compound; space group; case; method; remark; result; observed
trigonal W3ReS2Se6; #156; -; PBE+D3(BJ); -; average DOS within approximately ±0.4 eV of the Fermi level 0.242 states/eV per atom; -
Cs2RbCo2F9; P63/mmc; -; PBE+U; -; largest atomic spin magnetic moment 3.230 Bohr magnetons; -
VSnSe4; -; 2D sheet, -1% uniaxial strain along a shortest lattice vector; GGA-PBEsol; -; transverse in-plane strain ε_trans 0.319 %; -
ZnHgSTe; R3m; -; DFT-LDA; -; lowest optical phonon frequency at Γ (imaginary shown as negative) 33.02 cm-1; -
trigonal Co3Ni4Cu3; #156; -1% biaxial strain in the (0001) plane; GGA-PBEsol; -; (0001) out-of-plane strain 0.627 %; -
hexagonal close-packed rhodium; -; at 4.5 GPa; GGA-PBEsol; -; lowest optical phonon frequency at Γ (imaginary shown as negative) 163.4 cm-1; -
grattarolaite (Fe3PO7); -; -; GGA-PBE; -; largest atomic spin magnetic moment 4.050 Bohr magnetons; ordered moment 4.3 μB (rhombohedral, non-centrosymmetric, powder, for Fe)
rhombohedral Ga7PAs6; #146; -; r²SCAN+D3(BJ); -; calculated bandgap 1.3 eV; -
cubic CaMgFeH6; #216; -; r2SCAN meta-GGA; -; compression modulus 72 GPa; -
orthorhombic Fe4WTeO12; #65; on the lattice of Fe4TeSeO12; HSEsol; -; largest atomic spin magnetic moment 0.875 Bohr magnetons; -
rhombohedral Fe3GaO6; #146; -; GGA-PBE; -; net spin moment 0.5 μB per atom; -
monoclinic Ge2Sb2Se2Te3; #8; +3% biaxial strain in the (001) plane; GGA-PBEsol; doubtful: the gap is so narrow that the bands may be crossed or inverted; calculated smallest direct gap 0.234 eV; -